DFT results

GAM run on Zn2Si3O8 (C2/m), substitutional Ga on the Zn site, 1 out of 6 finished: theoretical widest gap near the Fermi level = 2.445 eV, theoretical gap between filled and empty levels = 0.000 eV
DD-r2SCANH run on BiTaO4 (bismuth orthotantalate) (P-1) finished: theoretical widest gap near the Fermi level = 4.759 eV, theoretical gap between filled and empty levels = 4.759 eV; vs experimental value: band gap = 3.06 eV (powder, UV-vis diffuse reflectance)
r2SCAN50 run on wurtzite-derived magnesium germanium nitride, substitutional Ir on the Ge site, 1 out of 8 (remark: doubtful) finished: theoretical widest gap near the Fermi level = 4.492 eV; vs experimental value: MgGeN2 (Pna21): band gap = 4.28 eV (film, optical transmittance)
HSE run on Al2GaSc2N5 (Imm2) finished: theoretical widest gap near the Fermi level = 3.585 eV, theoretical gap between filled and empty levels = 3.585 eV
revPBE0 run on GaIn5Sb6 (Cm), substitutional As on the Sb site (site 4 of 6), 1 out of 18 finished: theoretical widest gap near the Fermi level = 0.516 eV, theoretical gap between filled and empty levels = 0.516 eV
HSEsol run on wurtz-stannite HgCu2SiS4, substitutional Ru on the Cu site, 1 out of 8 finished: theoretical widest gap near the Fermi level = 1.165 eV, theoretical gap between filled and empty levels = 1.165 eV, net spin moment of the cell = 3 μB, largest spin moment on one atom = 1.954 μB
HSE run on Ga4In2PAs5 (Cm), neutral missing In atom (next to 2 As and 2 P), 36-site supercell finished: theoretical widest gap near the Fermi level = 0.996 eV, theoretical gap between filled and empty levels = 0.000 eV
sX-LDA run on SnHf2Se6, substitutional Pb on the Sn site in a sheet, 1 out of 4 finished: theoretical widest gap near the Fermi level = 0.677 eV, theoretical gap between filled and empty levels = 0.290 eV
DD-RSH-CAM run on ZnHgMg2Te4 (P3m1) finished: theoretical widest gap near the Fermi level = 1.475 eV, theoretical gap between filled and empty levels = 1.475 eV
optB86b-vdW run on chalcopyrite silver aluminum disulfide, substitutional W on the Ag site, 1 out of 8 finished: theoretical widest gap near the Fermi level = 0.712 eV, theoretical gap between filled and empty levels = 0.000 eV; vs experimental value: undoped AgAlS2 (chalcopyrite, I-42d): band gap = 3.13 eV
mBJ run on beta-RbCO2 finished: theoretical widest gap near the Fermi level = 4.869 eV, theoretical gap between filled and empty levels = 4.869 eV
HSE run on LaBi2AlO6 (R3) finished: theoretical widest gap near the Fermi level = 3.954 eV, theoretical gap between filled and empty levels = 3.954 eV